{"formula": "gallium(III) nitride", "sg": "R3m", "case": "5 GPa", "xc": "MACE-MPA-0 (machine-learned potential)", "volume [Å³ per atom]": 11, "observed": "GaN (P63mc) at ambient pressure: volume = 11.52 Å³/atom (diffraction)"}
{"formula": "BaMgSi", "sg": "P4/nmm", "xc": "MACE-MPA-0 (machine-learned potential)", "volume [Å³ per atom]": 29, "observed": "volume = 27.88 Å³/atom (diffraction)"}
{"formula": "Li2Se3Si", "sg": "Cc", "xc": "r2SCAN+D3(BJ)", "volume [Å³ per atom]": 22}
{"formula": "yttrium niobate", "sg": "F-43m", "xc": "SevenNet-0+D3(BJ) (machine-learned potential)", "volume [Å³ per atom]": 33, "observed": "YNbO4 (C2/c): volume = 12.36 Å³/atom (diffraction)"}
{"formula": "PbSe2", "sg": "I4/mcm", "xc": "DFT-r2SCAN", "volume [Å³ per atom]": 27}
{"formula": "Cd2MgS2Te", "sg": "P3m1", "case": "+3% (0001) biaxial strain", "xc": "DFT-HSE06", "volume [Å³ per atom]": 29}
{"formula": "RuV4W", "sg": "Cmmm", "case": "-3% (001) biaxial strain", "xc": "HSEsol", "volume [Å³ per atom]": 13}
{"formula": "B2Ga2InSb5", "sg": "R3m", "case": "1.5 GPa", "xc": "SevenNet-0 (machine-learned potential)", "remark": "doubtful: it relaxed to a cell whose proportions differ from the given one's by over 8%", "volume [Å³ per atom]": 25}
{"formula": "InLuO8V2", "sg": "I-4m2", "xc": "PET-MAD-S 1.6 (machine-learned potential)", "volume [Å³ per atom]": 12}
{"formula": "strontium diazenide", "sg": "I4/mmm", "xc": "vdW-DF-C09", "volume [Å³ per atom]": 15}
{"formula": "PdPtGe", "sg": "P4/nmm", "xc": "SevenNet-0 (machine-learned potential)", "volume [Å³ per atom]": 16}
{"formula": "Ba2O6SrW", "sg": "C2/m", "xc": "r2SCAN+D3(BJ)", "volume [Å³ per atom]": 16}
{"formula": "Ti3Pt", "sg": "Pm-3n", "xc": "MEAM (force field)", "volume [Å³ per atom]": 16, "observed": "volume = 15.91 Å³/atom (diffraction)"}
{"formula": "ScGaN2", "sg": "R-3m", "xc": "optB86b-vdW", "volume [Å³ per atom]": 10}
{"formula": "C3TiV5", "sg": "R3", "xc": "r2SCAN+SOC", "volume [Å³ per atom]": 11}
{"formula": "CuGeBiTe", "sg": "R3m", "xc": "DFT-r2SCAN", "volume [Å³ per atom]": 29}
{"formula": "Pt3Al", "sg": "Pm-3m", "case": "-2.25% uniaxial strain along [111]", "xc": "MEAM (force field)", "volume [Å³ per atom]": 14}
{"formula": "TaRhCoZn", "sg": "I-4m2", "case": "at 20 GPa", "xc": "MACE-MPA-0 (machine-learned potential)", "volume [Å³ per atom]": 13}
{"formula": "AgAuLi2S4Ti", "sg": "I222", "xc": "r2SCAN+D3(BJ)", "volume [Å³ per atom]": 20}
{"formula": "V2In", "sg": "I4/mmm", "xc": "TPSS", "volume [Å³ per atom]": 16}
{"formula": "Mg2CdZnTe4", "sg": "P-4m2", "case": "at 3 GPa", "xc": "SevenNet-0 (machine-learned potential)", "volume [Å³ per atom]": 31}
{"formula": "ordered Sc0.875Al0.125N", "sg": "Cmmm", "xc": "r2SCAN+rVV10", "volume [Å³ per atom]": 11}
{"formula": "Ti2MoCu", "sg": "Fm-3m", "xc": "DFT-r2SCAN", "volume [Å³ per atom]": 15}
{"formula": "YPd4Ag", "sg": "F-43m", "xc": "vdW-DF3-opt1", "volume [Å³ per atom]": 17}
{"formula": "LaNiO4", "sg": "P-1", "xc": "DFT-PBEsol", "volume [Å³ per atom]": 13}
{"formula": "ScTiCo2", "sg": "Cmmm", "xc": "PET-OMat-S (machine-learned potential)", "volume [Å³ per atom]": 14}
{"formula": "SnWMoS6", "sg": "Cm", "xc": "r2SCAN+D3(BJ)", "volume [Å³ per atom]": 20}
{"formula": "ordered Sn0.5Si0.5O2", "sg": "I4_1/a", "xc": "AM05", "volume [Å³ per atom]": 10}
{"formula": "AgCuPS4", "sg": "I-4", "case": "-1.5% (001) biaxial strain", "xc": "r2SCAN+rVV10", "volume [Å³ per atom]": 21}
{"formula": "Al3In2P4Sb", "sg": "R3m", "case": "+1% (11-20) biaxial strain", "xc": "DFT-HSE06", "volume [Å³ per atom]": 25}
{"formula": "magnesium orthogermanate", "sg": "P-3m1", "xc": "DFT-r2SCAN", "volume [Å³ per atom]": 11, "observed": "Mg2GeO4 (Fd-3m): volume = 10.01 Å³/atom (diffraction)"}
{"formula": "CaCuIn5", "sg": "P4/mmm", "xc": "r2SCAN+SOC", "volume [Å³ per atom]": 24}